HSE06 hybrid DFT predicts that ZnCd3SSe2Te in Cm (+3% axial strain in the [010] direction) (remark: without LO-TO splitting) has a highest zone-center phonon frequency of 263 cm⁻¹.
r2SCAN meta-GGA gives InBiO2 in P63/mmc (-2.4% (11-20) biaxial strain) (remark: without LO-TO splitting) a highest zone-center phonon frequency of 561 cm⁻¹.
SevenNet-l3i5 (machine-learned potential) gives NiPt in R-3m (lattice parameters set to RuPt values) (remark: without LO-TO splitting) a highest zone-center phonon frequency of 260 cm⁻¹.
DFT (PBEsol) gives Li2NaTaS4 in P-42m (+3% biaxial strain in the (001) plane) (remark: without LO-TO splitting) a highest zone-center phonon frequency of 437 cm⁻¹.
DFT (PBEsol) gives Ba2Ca2O2SeTe in P3m1 (remark: without LO-TO splitting) a highest zone-center phonon frequency of 538 cm⁻¹.
EAM (force field) gives Ti8Mo2NiPt in I4/mmm (+0.75% (100) biaxial strain) (remark: without LO-TO splitting) a highest zone-center phonon frequency of 290 cm⁻¹.
DFT (PBEsol) predicts that MgTlF3 in Pm-3m (at 4 GPa) (remark: without LO-TO splitting) has a highest zone-center phonon frequency of 442 cm⁻¹.
Experimentally, Lu2C3N6 (R-3c) has a highest zone-centre phonon of 2080 cm⁻¹ (infrared). PET-MAD-S 1.6 (machine-learned potential) gives Lu2C3N6 in C2/m (remark: without LO-TO splitting) a highest zone-center phonon frequency of 2055 cm⁻¹.
MACE-MPA-0 (machine-learned potential) gives ZnAg6Al in P-6m2 (remark: without LO-TO splitting) a highest zone-center phonon frequency of 194 cm⁻¹.
DFT (PBEsol) gives PbGeSi4 in P3m1 (remark: without LO-TO splitting) a highest zone-center phonon frequency of 459 cm⁻¹.
HSE06 hybrid DFT gives Fr3CsPt2H4 in Amm2 (+3% (100) biaxial strain) (remark: without LO-TO splitting) a highest zone-center phonon frequency of 1930 cm⁻¹.
MACE-MPA-0 (machine-learned potential) gives MgTaZn2 in Fm-3m (remark: without LO-TO splitting) a highest zone-center phonon frequency of 275 cm⁻¹.